PET-OMat-S (machine-learned potential) gives AlFeSc<sub>2</sub>O<sub>6</sub> (C2/m) an atomic volume of 11.1 Å3/atom.
MACE-MPA-0 (machine-learned potential) predicts that Au<sub>3</sub>Ir<sub>3</sub>Mn<sub>2</sub> (P-4m2) has a lowest zone-center optical phonon frequency (negative if imaginary) of 71.80 cm^-1.
SCAN gives V<sub>2</sub>CdSe<sub>4</sub> (Fd-3m) a density of states N(E) averaged over approximately E<sub>F</sub> ± 0.4 eV of 0.698 states/eV per atom, a spin polarization near the Fermi level of 97.64 % and a maximum site-projected spin moment of 2.023 μB.
LDA gives BiSbSe<sub>2</sub>Te (R3m) a lowest zone-center optical phonon frequency (negative if imaginary) of 52.34 cm^-1.
GGA-PBE predicts that FeCr2Se4 (C2/m) has a density of states N(E) averaged over approximately E<sub>F</sub> ± 0.2 eV of 0.789 states/eV per atom.
GGA-PBEsol gives Heusler MnPd2Sb (Fm-3m) (+1.6% uniaxial strain along [001], other dimensions held) a calculated electronic band gap of 0.00 eV.
AM05 predicts that rock-salt ScP (Fm-3m) has a density of states N(E) averaged over approximately E<sub>F</sub> ± 0.2 eV of 0.132 states/eV per atom.
r²SCAN+rVV10 gives 2H-NbSe<sub>2</sub> an atomic volume of 22.5 Å3/atom. As measured, NbSe2 (P63/mmc) has a volume of 21.44 Å³/atom (diffraction).
revPBE+D3(BJ) predicts that MgGeO<sub>3</sub> (C2/m) (-1% biaxial strain parallel to (001)) has a directionally averaged hole effective mass (harmonic mean) of 2.916 mₑ.
CHGNet 0.3.0 (machine-learned potential) predicts that TiBe<sub>3</sub> (R-3m) (+1.6% axial strain in the [11-20] direction) has an atomic volume of 10.3 Å3/atom.
GGA-PBEsol gives AlSc<sub>3</sub>O<sub>6</sub> (R3) an atomic volume of 10.7 Å3/atom.
GGA-PBE gives MnZrSr<sub>2</sub>O<sub>6</sub> (P4/mmm) (remark: not the ground state) a maximum site-projected spin moment of 2.747 μB.
GGA-PBEsol gives a freestanding sheet of NiAsS<sub>3</sub> an ionization energy of 4.93 eV.
GGA-PBEsol predicts that Fe<sub>2</sub>LaAlO<sub>6</sub> (R3) (remark: doubtful) has a directionally averaged hole effective mass (harmonic mean) of 3.450 mₑ.
r²SCAN+D3(BJ) gives H<sub>2</sub>SeO<sub>3</sub> (P1) a CBM effective mass of 1.16 mₑ.
GGA-PBEsol gives Nb<sub>2</sub>TaHfC<sub>4</sub> (C2/m) (-2% biaxial strain parallel to (001)) an atomic volume of 10.9 Å3/atom.
r²SCAN gives La2AsO2 (I4/mmm) a volumetric mass density of 5.961 g/cm3, a mean NN distance of 2.588 Å, a length of lattice vector a of 3.983 Å, a unit cell dimension c of 13.51 Å and a mean bond length between the As site and its 20 nearest neighbours of 3.776 Å.
GGA-PBE gives VNb<sub>3</sub>Ti<sub>2</sub>N<sub>6</sub> (Cm) (-2% biaxial strain parallel to (001)) a calculated electronic band gap of 0.00 eV.
PET-OMat-S (machine-learned potential) predicts that Mn<sub>2</sub>HgCdS<sub>4</sub> (P3m1) (remark: not the ground state) has a lowest zone-center optical phonon frequency (negative if imaginary) of 25.52 cm^-1.
PBE+D3(BJ) gives Mo<sub>2</sub>V<sub>2</sub>O<sub>11</sub> (R-3m) (-0.5% axial strain in the [0001] direction) a CBM effective mass of 0.65 mₑ.
r²SCAN gives a freestanding sheet of PbBr<sub>2</sub> an ionization energy of 7.29 eV.
HSE06@PBE predicts that Pb2SSe (R-3m) (+0.5% biaxial strain in the (0001) plane) has a calculated lowest direct band-gap energy E<sub>dir</sub> of 0.604 eV. Measurements on unstrained PbS0.5Se0.5 (alloy, Fm-3m) find a band gap of 0.33 eV (300 K).
PET-OMat-S (machine-learned potential) predicts that AlRu<sub>2</sub>Ta (P4/mmm) has an elastic stiffness coefficient c<sub>44</sub> of 102.8 GPa, a Poisson's ratio (Voigt–Reuss–Hill average) of 0.283, a longitudinal wave speed c<sub>L</sub> in a polycrystal of 5.664 km/s, a polycrystalline shear wave velocity of 3.117 km/s and an elastic Debye temperature θ<sub>D</sub> of 421.0 K.
r²SCAN predicts that Ga<sub>6</sub>P<sub>5</sub>As (P3m1) (+4.5% shear deformation between [0001] and [1-100]) has a low-frequency dielectric constant of 11.5.
GGA-PBE gives WSiO<sub>4</sub> (P-42<sub>1</sub>m) a volumetric mass density of 7.977 g/cm3, a mean NN distance of 1.817 Å, a length of lattice vector a of 4.343 Å, a unit cell dimension c of 6.090 Å and a mean bond length between the W site and its 6 nearest neighbours of 2.032 Å.
GGA-PBEsol gives In<sub>2</sub>NAs (P3m1) (-1.5% biaxial strain parallel to (10-10)) a unit cell dimension c of 6.479 Å, a volumetric mass density of 6.308 g/cm3, a mean NN distance of 2.276 Å, a minimum first-shell coordination distance d<sub>min</sub> of As of 2.526 Å, a longest As–neighbour distance in the first coordination sphere of 2.625 Å and an out-of-plane strain normal to (10-10) of 1.628 %.
GGA-PBEsol predicts that ε-TiH<sub>2</sub> has an atomic volume of 7.0 Å3/atom. As measured, TiH2 (I4/mmm) has a volume of 7.25 Å³/atom (diffraction).
HSE06@PBE predicts that ordered Mg<sub>0.5</sub>Zn<sub>0.5</sub>S (P-4m2) has a calculated lowest direct band-gap energy E<sub>dir</sub> of 3.610 eV.
GGA-PBEsol predicts that PbMgSeTe (R3m) has a formation enthalpy of -0.71 eV per atom.
r²SCAN gives Co<sub>2</sub>Rb<sub>4</sub>O<sub>5</sub> (C2/c) a net magnetic moment μ of 0.00 Bohr magnetons per atom.
HSE06@PBE predicts that LiNaB<sub>2</sub>F<sub>8</sub> (Amm2) (-0.5% biaxial strain parallel to (010)) has a calculated lowest direct band-gap energy E<sub>dir</sub> of 10.76 eV.
PET-OMAD-S (machine-learned potential) predicts that Ni4AgCuSn2 (P4/mmm) (+0.75% shear strain between [100] and [001]) has an energy relative to the unstrained structure of 0.224 meV/atom and a shear stress τ of 0.700 GPa.